Computed values

| crystal | symmetry | case | functional | remark | result | measured |
|---|---|---|---|---|---|---|
| Cd$_{2}$Al$_{3}$GaS$_{8}$ | C2, monoclinic | - | r2SCAN | doubtful | hole mass (harmonic mean over directions) 1.207 m_e | - |
| Ba2SrTi3O9 | Cmmm | +2% biaxial strain in the (001) plane | SevenNet-l3i5 (machine-learned potential) | - | volume 13.2 Å³/atom | - |
| Au$_{3}$Ag$_{5}$Sn$_{8}$ | Pm, monoclinic | - | PBEsol | - | computed band gap 0.00 eV | - |
| InLiO | P4/mmm | +0.5% biaxial strain in the (001) plane | PBE | - | volume 14.0 Å³/atom | - |
| SrPSe$_{3}$ | P2$_{1}$/c, monoclinic | +1.5% equibiaxial strain in (001) | PET-MAD-S 1.6 (machine-learned potential) | - | volume 27.8 Å³/atom | unstrained SrPSe3 (P21/c): volume 26.68 Å³/atom (diffraction) |
| rhombohedral lanthanum aluminate | - | - | HSE06 | - | computed band gap 5.55 eV | band gap 5.6 eV (single crystal, optical measurement) |
| LiMnSeTe | Cm, monoclinic | uniaxial [100] strain of -1.5% | PBE | - | density of states within about 0.4 eV of the Fermi level 0.247 states/eV per atom; largest spin moment on one atom 4.297 μB | - |
| Pt3Fe | P4/mmm | - | MACE-MPA-0 (machine-learned potential) | - | formation energy -0.21 eV/atom | Pt3Fe (Pm-3m): formation enthalpy -82.78 kJ/mol (high-temperature direct synthesis calorimetry) |
| half-Heusler titanium nickel tin | F-43m, cubic | - | MACE-MPA-0+D3(BJ) (machine-learned potential) | - | longitudinal speed of sound in a polycrystal 5.421 km/s; transverse speed of sound in a polycrystal 2.737 km/s; elastic Debye temperature 355.7 K | Debye temperature 417 K (calorimetric, low-temperature specific heat) |
| PZT 50/50 | I4mm, tetragonal | - | PW91 | - | computed smallest direct gap 2.770 eV | - |
| Fe$_{2}$Co$_{3}$Pd$_{3}$ | P4mm, tetragonal | - | PET-OMat-S (machine-learned potential) | - | volume 12.9 Å³/atom | - |
| double perovskite Ba$_{2}$CaMoO$_{6}$ | - | - | PBEsol | - | shear modulus (Hill average) 67.13 GPa; Young's modulus (Hill average) 170.3 GPa; elastic constant C11 241.4 GPa; elastic constant C12 63.20 GPa; elastic constant C44 55.49 GPa | - |
| rhombohedral Sb | R-3m | - | LDA | - | volume 29.8 Å³/atom | volume 30.21 Å³/atom (299 K, diffraction) |
| Zn$_{3}$O$_{2}$S | Imm2, orthorhombic | - | PBEsol | - | electron effective mass 0.11 m_e | - |
| cobalt aluminide | Pmm2, orthorhombic | relaxed from Pm | LDA | doubtful: it includes the strain energy of another functional's geometry | energy relative to the Pmm2 structure 0.23 meV/atom | - |
| ordered In$_{0.375}$Ga$_{0.625}$Sb | Pm, monoclinic | uniaxial [001] strain of +0.5% | PBE | - | lattice constant a 7.811 Å; lattice constant b 4.506 Å; lattice constant c 15.03 Å; density 5.319 g/cm³; mean distance to the nearest neighbour 2.726 Å; shortest distance from Ga to its first shell of neighbours 2.674 Å | - |